* Ta3WB4 [P-1]: r2SCAN density of states within about 0.4 eV of the Fermi energy 0.265 states/eV per atom, total-energy difference E − E(ordered Cm) 2.233 meV/atom
* MgCd3Zn2Se6 [Cm], -1% biaxial strain in the (001) plane: PBEsol directionally averaged hole effective mass (harmonic mean) 0.252 m_0, strain energy 1.298 meV/atom, mean biaxial stress (tension positive) -0.722 GPa
* VNb3Mo3Al [R3]: PBEsol density of states within about 0.2 eV of the Fermi energy 0.698 states/eV per atom
* CaRuO4 [I41/amd], -2% biaxial strain in the (001) plane: r2SCAN effective mass of electrons 4.96 m_0
* Cs2SnCl4I2 [I4/mmm]: BEEF-vdW ΔEf -1.5 eV per atom
* TiCu5Au4 [C2/m]: PBEsol average volume per atom 14 Å³ per atom
* YGe3 [Cmcm], at 4 GPa: r2SCAN cell length a 3.949 Å, b lattice parameter 20.75 Å, c lattice constant 3.855 Å, density 6.450 g/cc, mean NN distance 2.576 Å, shortest Y nearest-neighbour distance 2.915 Å
* orthorhombic Ti3Sn, at 8 GPa: PBEsol density of states within about 0.2 eV of the Fermi energy 0.875 states/eV per atom
* ordered In0.4Al0.6P0.2As0.8 [Imm2]: PBEsol average volume per atom 24 Å³ per atom
* Na12Li2Mn2O9 [P-3]: r2SCAN maximum spin magnetic moment on a single atom 4.380 μB
* MgPb3S3Se [R3m], +1.5% biaxial strain in the (0001) plane: BLYP strain energy 3.043 meV/atom, mean biaxial stress (tension positive) 1.163 GPa
* Hf4N [Cmce]: AM05 density of states within about 0.2 eV of the Fermi energy 0.576 states/eV per atom
* B35 iron germanide, +2.4% uniaxial strain along [11-20]: rMS-RPBEl density of states within about 0.2 eV of the Fermi energy 0.654 states/eV per atom, DOS spin polarization near EF -40.71 %, maximum spin magnetic moment on a single atom 1.625 μB [lab value: unstrained FeGe (hexagonal, P6/mmm): ordered moment 1.67 μB (for Fe, 4.2 K)]
* L10 NiPt [P4/mmm], -1.2% biaxial strain in the (100) plane: LDA magnetization M 0.0 μ_B/atom [lab value: unstrained Ni0.5Pt0.5 (alloy, Fm-3m): saturation moment per atom 0.22 μB (average moment per atom)]
* ilmenite cadmium metastannate [R-3], -2% uniaxial strain along [11-20]: PBEsol strain energy 2.655 meV/atom, stress along the uniaxial loading direction (positive for tension) -3.186 GPa
* Fe6BSi2 [P-62m]: r2SCAN magnetization M 1.5 μ_B/atom
* B2 RhGa: PET-OMat-S (machine-learned potential) average volume per atom 14 Å³ per atom [lab value: volume 13.55 Å³/atom (diffraction)]
* Hf4PtSe5Te5 [P3m1]: r2SCAN+rVV10 average volume per atom 27 Å³ per atom
* In3Au2Co2Sb3 [P3m1]: PBEsol+DMFT largest long-lived d-shell local moment in the paramagnetic state 0.205 μB, maximum short-time (τ = 0) d-shell moment 1.381 μB, quasiparticle mass renormalization 1.239
* CdSbP [R3m]: PBEsol ΔEf 0.1 eV per atom
* Co2Rh3NiAl6 [Pm]: OFR2 density of states within about 0.4 eV of the Fermi energy 0.445 states/eV per atom
* Mg2ZnSe2Te [I-4m2], +3.38% shear strain between [100] and [001]: RS-DDH (remark: doubtful: differences from other cells or methods may come from unequal k-meshes, smearings or other settings) calculated E_gap 2.7 eV
* HfTiMn3Ge4 [Fmm2]: MACE-MPA-0 (machine-learned potential) average volume per atom 15 Å³ per atom
* Ge8H24N6NiO4 [P-1]: rVV10 (remark: doubtful) effective mass of electrons 4.05 m_0
* ordered Ge0.5Sn0.25Si0.25O2 [Pmmm], +2% uniaxial strain along [001], other dimensions held: evGW0@PBEsol calculated E_gap 3.8 eV
* TaAgCu [P4/nmm]: revTPSS (remark: doubtful: it includes the strain energy of another functional's geometry) ΔEf 0.1 eV per atom
* tin ditelluride [P-3m1]: r2SCAN+D3(BJ) density 6.747 g/cc, mean NN distance 3.020 Å, cell length a 4.279 Å, c lattice constant 5.804 Å, average of the 3 shortest interatomic distances from the Te site 3.020 Å
* Cu7Ag [Fm-3m], on the lattice of Pd7Ag: GFN1-xTB (tight binding) longitudinal acoustic velocity (polycrystalline average) 2.981 km/s, transverse wave speed cT in a polycrystalline solid 1.315 km/s, Debye temperature (elastic) 174.6 K
* Hg3Zn3Se4Te2 [P3m1]: PET-OMAD-S (machine-learned potential) elastic modulus C44 15.60 GPa, VRH Poisson's ratio 0.341, longitudinal acoustic velocity (polycrystalline average) 3.295 km/s, transverse wave speed cT in a polycrystalline solid 1.617 km/s, Debye temperature (elastic) 179.5 K
* MgAl2Se4 [Aem2]: r2SCAN ΔEf -1.2 eV per atom
* Pb4Zn2Se5Te [P-3m1]: r2SCAN density of states within about 0.4 eV of the Fermi energy 0.041 states/eV per atom, elastic modulus C11 64.55 GPa, elastic modulus C12 59.11 GPa, elastic modulus C13 41.83 GPa, elastic modulus C33 91.75 GPa, elastic modulus C44 21.60 GPa
* Hf2TaS5Te [P3m1], +0.8% biaxial strain in the (0001) plane: rVV10 density of states within about 0.2 eV of the Fermi energy 0.401 states/eV per atom, strain energy 1.423 meV/atom, mean biaxial stress (tension positive) 1.167 GPa